Calculated properties

| crystal | space group | system | theory | remark | result | expt. |
|---|---|---|---|---|---|---|
| tetragonal AlGa$_3$In$_2$P$_6$ | No. 115 | - | LAK | - | directionally averaged hole effective mass (harmonic mean) 0.295 m₀ | - |
| cubic As$_4$Sn$_3$ | No. 215 | - | WC | - | volume per atom 27.0 Å³ per atom | - |
| Ca6SnPbNF | F-43m | - | DFT (PBEsol) | without LO-TO splitting | top zone-centre optical mode 422 cm-1 | - |
| La3FeRu2Co6 | C2/m | - | HSE06 hybrid DFT | - | formation energy from the elements -0.12 eV/atom | - |
| hexagonal Ag$_2$PtZn | No. 187 | - | r2SCAN meta-GGA | - | volume per atom 15.8 Å³ per atom | - |
| orthorhombic AuPtRuV | No. 47 | - | r2SCAN meta-GGA | doubtful | total magnetic moment per atom 0.07 μB per atom | - |
| Mo3WN4 | P-6m2 | +1.6% uniaxial strain along [11-20] | r2SCAN meta-GGA | - | calculated bandgap energy 0.00 eV | - |
| hexagonal CuInSn | No. 186 | - | DFT (PBEsol) | without LO-TO splitting | top zone-centre optical mode 168 cm-1 | - |
| vacancy-ordered double perovskite Br$_6$Cs$_2$Hf | - | in the Cs$_2$HfCl$_6$ lattice | r2SCAN meta-GGA | without LO-TO splitting | top zone-centre optical mode 214 cm-1 | - |
| rhombohedral Br$_2$HK | No. 166 | - | DFT-LDA | - | calculated smallest direct gap 4.281 eV | - |
| tetragonal CeFeGe$_3$ | No. 107 | uniaxial strain ∥ [001]: -2% | rev-vdW-DF2 | - | calculated bandgap energy 0.00 eV | unstrained CeFeGe3 (I4mm): band gap 0 eV (a metal, no gap) |
| orthorhombic ordered LaIn$_{0.5}$Ga$_{1.5}$Al$_2$ | No. 38 | - | DFT-LDA | - | density of states within about 0.2 eV of the Fermi energy 0.508 states/eV per atom | - |
| monoclinic AlCo$_2$NiTi$_2$ | No. 10 | - | vdW-DF-cx | - | density of states within about 0.4 eV of the Fermi energy 0.872 states/eV per atom | - |
| ZnIn2SiO6 | R3 | - | r²SCAN+D3(BJ) | - | orientationally averaged electronic relative permittivity ε$_r$,∞ 4.067; static refractive index n(0) averaged over directions 2.017; Δn (n$_e$ − n$_o$) -0.063 | - |
| tetragonal AgCuS$_4$Tl$_2$ | No. 121 | +3.6% biaxial strain parallel to (001) | DFT (PBEsol) | without LO-TO splitting | top zone-centre optical mode 281 cm-1 | - |
| tetragonal CdN$_2$Si | No. 122 | at 4 GPa | r2SCAN meta-GGA | - | a 4.786 angstrom; c 8.090 angstrom; volumetric mass density 6.039 g/cc; mean nearest-neighbor separation 1.870 angstrom; shortest N nearest-neighbour distance 1.737 angstrom; longest N bond length in the first coordination shell 1.737 angstrom | - |